DFT results

compound, space group, theory, cell volume per atom [Å³ per atom], experiment
Mg3Y3CuGe2, P-62m, PET-MAD-S 1.6 (machine-learned potential), 22, -
wurtzite cadmium monoxide, -, B1WC, 16, CdO (Fm-3m): volume 12.95 Å³/atom (diffraction)
AlInGaTe3 (aluminum indium gallium telluride), C2/m, DFT (LDA), 26, -
BaCu3O4 (barium copper oxide), Cmmm, MACE-MPA-0 (machine-learned potential), 16, volume 14.80 Å³/atom (diffraction)
HfSe, I41md, mBEEF, 19, -
ordered LaAgSi0.5Sn0.5, P3m1, PET-OMAD-S (machine-learned potential), 24, -
intermetallic Ni4Au2Cu2Ag, Cm, DFT-PBEsol, 13, -
intermetallic Re3Fe3AlGa, Fmmm, PET-OMat-S (machine-learned potential), 14, -
intermetallic GdCd3, P63/mmc, DFT-r2SCAN, 24, -
double perovskite Ca2AlNbO6, -, DFT-PBEsol, 11, -
ordered CuCd1.5Hg0.5GaSe4, C2, PET-OMat-S (machine-learned potential), 26, -
CdMgZn4Te6 (cadmium magnesium zinc telluride), Cm, DFT-r2SCAN, 30, -
intermetallic WPt8, I4/mmm, PET-OMAD-S (machine-learned potential), 15, -
ordered Cd0.4Zn0.6Te0.3S0.1Se0.6, Pm, DFT-r2SCAN, 26, -
intermetallic Mn4CoPd2Ni, I4/mmm, DFT-PBEsol, 13, -
Na2LaSbTe3S, Pm, DFT-r2SCAN, 32, -
LiCu2TaSe2S2, P2, WC, 24, -
Ca3Mg4Sc, P4/mmm, DFT-r2SCAN, 29, -
SmNi2B2C, I4/mmm, DFT-PBEsol, 11, -
ordered HfPt6Al0.5Ga0.5, I4/mmm, SevenNet-l3i5 (machine-learned potential), 16, -
intermetallic ZrFeGa, P-62m, DFT-r2SCAN, 15, -
Sc3SbSe2, C2/c, MACE-MPA-0 (machine-learned potential), 22, -
ordered Ba0.5Sr0.5CaCuN, Amm2, vdW-DF3-opt1, 22, -
Ag2SiS3, Cmc21, PET-OMAD-S (machine-learned potential), 21, -
ordered Be2Hf0.25Zr0.75, Fmmm, PET-OMAD-S (machine-learned potential), 13, -
Pd8GaGe2 (palladium gallium germanide), Immm, PET-MAD-S 1.6 (machine-learned potential), 15, -
Ba8Pd4Te3S, C2/m, DFT-PBEsol, 37, -
Mn2HfZr2S8 (manganese hafnium zirconium sulfide), C2/m, PET-OMat-S (machine-learned potential), 22, -
Ni2C (nickel carbide), I4/mcm, DFT-r2SCAN, 9, -
intermetallic RuIr3, R-3m, SevenNet-0 (machine-learned potential), 14, -
BaAs2F8, C2/m, r²SCAN+D3(BJ), 15, -
intermetallic Co4PtNi2, Cm, DFT-PBEsol, 11, -